DFT results

strontium digermanide in Pnma by r²SCAN+rVV10 -> magnetic moment per atom 0.00 μB/atom
pyrochlore Lu2Mn2O7 by r²SCAN+U -> magnetic moment per atom 0.55 μB/atom [measured: saturation moment per atom = 0.4727 μB (powder, 5 K, magnetization versus field)]
Li2BaAs in Pmmn by r²SCAN+rVV10 -> magnetic moment per atom 0.00 μB/atom
CuGaTeS in Cc by HSE06 hybrid DFT -> magnetic moment per atom 0.00 μB/atom
Ag2CuPS4 in Pmn21 by HSE06 hybrid DFT -> magnetic moment per atom 0.00 μB/atom
lithium trititanate in P21/m by HSE06 hybrid DFT -> magnetic moment per atom 0.00 μB/atom
Ba7Pb(O2)8 in I4mm by PBE0 -> magnetic moment per atom 0.00 μB/atom
Ba12Al14O33 in I-4 by r2SCAN meta-GGA -> magnetic moment per atom 0.00 μB/atom
TmOCl in R-3m by vdW-DF3-opt2 (remark: 4f moments left out) -> magnetic moment per atom 0.00 μB/atom
Au2GeO3 in P212121 by r2SCAN meta-GGA -> magnetic moment per atom 0.00 μB/atom
BaPbGeO4 in P212121 by HSE06 hybrid DFT -> magnetic moment per atom 0.00 μB/atom
Ca2NCl in R-3m by r²SCAN+rVV10 -> magnetic moment per atom 0.00 μB/atom